Simulation summary

## antifluorite CMg2
LDA results
volume: 12.8 Å³ per atom

## orthorhombic ordered Ba0.5Sr0.5TiO3 (Amm2)
PET-OMat-S (machine-learned potential) results
volume: 12.9 Å³ per atom

## Hf2ZrVO8 (Cmmm)
r²SCAN results
volume: 11.9 Å³ per atom

## monoclinic Co6Mn6Y (C2/m)
GGA-PBE results
volume: 12.6 Å³ per atom

## tetragonal AlGd2O6Ti (P4/mmm)
SevenNet-l3i5 (machine-learned potential) results
volume: 11.2 Å³ per atom

## BaSnS2 (P21/c)
r²SCAN+rVV10 results
volume: 28.8 Å³ per atom
observed: volume = 28.57 Å³/atom (diffraction)

## orthorhombic In2N3Y (Immm)
PET-OMat-S (machine-learned potential) results
volume: 13.6 Å³ per atom

## orthorhombic Bi5GaIn5Sb (Pmm2), [010] axis strained uniaxially by -1%
PBE+D3(BJ) results
volume: 28.4 Å³ per atom

## cubic ordered Al0.75Ga0.25Sb (P-43m)
PET-OMAD-S (machine-learned potential) results
volume: 29.0 Å³ per atom

## epsilon-InSe (P-6m2)
LDA results
volume: 28.2 Å³ per atom

## orthorhombic GeO6Si2 (C222)
PET-MAD-S 1.6 (machine-learned potential) results
volume: 14.5 Å³ per atom

## monoclinic CHf2N (C2)
SCAN results
volume: 11.8 Å³ per atom

## Mo3Sb7 (Im-3m)
GGA-PBEsol results
volume: 21.7 Å³ per atom

## Ge4S2SeTe (Pm)
LDA results
volume: 21.4 Å³ per atom

## monoclinic Se (P21/c)
MACE-MPA-0+D3(BJ) (machine-learned potential) results
volume: 31.3 Å³ per atom
observed: volume = 30.13 Å³/atom (diffraction)

## orthorhombic GeNi2ZnZr2 (Amm2), [010] axis strained uniaxially by +2%
MACE-MPA-0 (machine-learned potential) results
volume: 15.4 Å³ per atom

## Ag2Cu2OS (Cmm2), -1% uniaxial strain along [100]
SevenNet-l3i5 (machine-learned potential) results
remark: doubtful: it relaxed to a cell whose proportions differ from the given one's by over 8%
volume: 18.3 Å³ per atom

## L12 Ir3Nb
MACE-MPA-0 (machine-learned potential) results
volume: 15.2 Å³ per atom
observed: volume = 14.72 Å³/atom (diffraction)

## β-N4Si3 (P63/m), (0001) biaxial strain, ε = +0.75%
GGA-PBEsol results
volume: 10.6 Å³ per atom
observed: unstrained N4Si3 (P63/m): volume = 10.39 Å³/atom (150 K, diffraction)

## rhombohedral ordered Hf0.5Zr0.5O2 (R-3m)
SevenNet-l3i5 (machine-learned potential) results
volume: 11.1 Å³ per atom

## AgInCuSn (Pm), +1.2% biaxial strain in the (001) plane
PET-MAD-S 1.6 (machine-learned potential) results
volume: 20.2 Å³ per atom

## tetragonal SrC2 (I4/mmm), +3% uniaxial strain along [110]
r²SCAN results
volume: 19.5 Å³ per atom
observed: unstrained SrC2 (I4/mmm): volume = 19.09 Å³/atom (diffraction)

## NiCoB2 (I-4m2)
PET-OMat-S (machine-learned potential) results
volume: 7.9 Å³ per atom

## HfTi2NbSi8 (Amm2)
SevenNet-l3i5 (machine-learned potential) results
volume: 15.0 Å³ per atom